* Sc2B3N5 (No. 44): DFT (PBEsol) formation enthalpy -1.2 eV/atom
* Pb5S2Se3 (No. 160): r2SCAN+SOC formation enthalpy -0.4 eV/atom
* Ag2CaTe2 (No. 164): hybrid DFT (HSE06) formation enthalpy -0.8 eV/atom
* InAl3Si2S2 (No. 5): PET-MAD-S 1.6 (machine-learned potential) formation enthalpy -0.4 eV/atom
* In2Al3NAs4 (No. 44): vdW-DF-C09 formation enthalpy -0.3 eV/atom
* NbAg2BaS4 (No. 23): MACE-MPA-0 (machine-learned potential) (remark: doubtful: it relaxed to a cell whose proportions differ from the given one's by over 8%) formation enthalpy -0.9 eV/atom
* Tl2AsPF8 (No. 5): DFT (LDA) formation enthalpy -2.1 eV/atom
* CdZnK2STe2 (No. 8): PET-OMat-S (machine-learned potential) formation enthalpy -0.8 eV/atom
* In3P2N (No. 44): hybrid DFT (HSE06) (remark: doubtful: it includes the strain energy of another functional's geometry) formation enthalpy -0.1 eV/atom
* Y4SeS3Cl4 (No. 42): MACE-MPA-0+D3(BJ) (machine-learned potential) formation enthalpy -2.3 eV/atom
* RbKS (No. 194): DFT (LDA) formation enthalpy -1.1 eV/atom
* TlCsSiCl5Br (No. 44): SevenNet-0 (machine-learned potential) formation enthalpy -1.3 eV/atom
* Al3GaInN5 (No. 160): PET-OMAD-S (machine-learned potential) formation enthalpy -0.9 eV/atom
* HgNaRbF6 (No. 149): r2SCAN+SOC (remark: doubtful: a missing or small moment may come from starting with too little spin, or none) formation enthalpy -1.9 eV/atom
* MoTiN2 (No. 141): r2SCAN+rVV10 (remark: doubtful: it includes the strain energy of another functional's geometry) formation enthalpy -1.2 eV/atom
* InPt2CdBa (No. 22): AM05 formation enthalpy -0.6 eV/atom
* LiLaSTe (P3m1): WC formation enthalpy -1.6 eV/atom
* Ga3K3SeS2Te3 (No. 1): DFT (LDA) formation enthalpy -0.8 eV/atom
* SnRuCo2 (No. 225): r2SCAN+rVV10 formation enthalpy 0.1 eV/atom
* Ag2SrBaP2 (No. 164): PBEsol+SOC formation enthalpy -0.8 eV/atom
* Zr2S (No. 164): PET-MAD-S 1.6 (machine-learned potential) formation enthalpy -1.3 eV/atom
* Cs2ScAlTe4 (C2): PET-OMat-S (machine-learned potential) formation enthalpy -1.0 eV/atom
* Pt2Ga3 (No. 164): rSCAN formation enthalpy -0.6 eV/atom
* antifluorite Mg2Ge: PET-OMAD-S (machine-learned potential) formation enthalpy -0.3 eV/atom; vs measured: formation enthalpy -120 kJ/mol (most negative of the published measurements)
* Pt2PdGa (P4/mmm): LAK formation enthalpy -0.4 eV/atom
* VCu3O3Te (No. 160): MS2 (remark: doubtful: it includes the strain energy of another functional's geometry) formation enthalpy -0.8 eV/atom
* VTaSe5 (No. 2): DFT (LDA) (remark: doubtful: it includes the strain energy of another functional's geometry) formation enthalpy -0.5 eV/atom
* Al3Ga2PSb4 (No. 160): DFT (PBEsol) formation enthalpy -0.2 eV/atom
* InAgSn (No. 129): WC (remark: doubtful: it includes the strain energy of another functional's geometry) formation enthalpy 0.0 eV/atom
* D022 Ni3W: hybrid DFT (HSE06) formation enthalpy 0.1 eV/atom
* HfLi4S4 (No. 121): PBEsol+SOC formation enthalpy -1.4 eV/atom
* Ca2BaO3 (No. 71): WC formation enthalpy -3.0 eV/atom